Computed values

[r2SCAN+U] Na4LiCoF8 [Cmmm]: mean Bader charge (Na) = 0.90 e, mean Bader charge (Li) = 0.92 e, mean Bader charge (Co) = 1.97 e, mean Bader charge (F) = -0.81 e
[r2SCAN] Mg₂Pd₃Ag₃ [Pmmm, orthorhombic]: colour CIELAB (L*) = 83, colour CIELAB (a*) = 0.00, colour CIELAB (b*) = 5, colour CIELAB (C*) = 5
[r2SCAN+rVV10] dicesium zinc tetraiodide [Pnma, orthorhombic]: bulk over shear modulus = 2.56, longitudinal sound speed = 2.04 km/s, transverse sound speed = 1.03 km/s, mean sound speed = 1.16 km/s, Debye temperature = 97 K, minimum lattice thermal conductivity = 0.18 W/(m K)
[r2SCAN+rVV10 shifted to the HSE06 gap] Bi₂SbS₄Br [C2/m, monoclinic]: refractive index at 589 nm (nearly perpendicular to the ab plane) = 3.88, refractive index at 589 nm (along b) = 4.14, refractive index at 589 nm (at 4° from a) = 4.49
[r2SCAN+rVV10] C₃H₆N₆O [P2₁/c, monoclinic]: volume = 9.2 Å³ per atom [experiment: volume = 10.22 Å³/atom (295 K, diffraction)]
[r2SCAN with spin–orbit coupling] TlGaO₂ [Ima2, orthorhombic]: valence spin splitting = 7 meV, conduction spin splitting = 120 meV
[r2SCAN] Ba₂AuO₃ [Cmcm, orthorhombic]: distance to the next valence band = 0.00 eV
[r2SCAN] Co5Ir [Cmmm]: volume = 11.6 Å³ per atom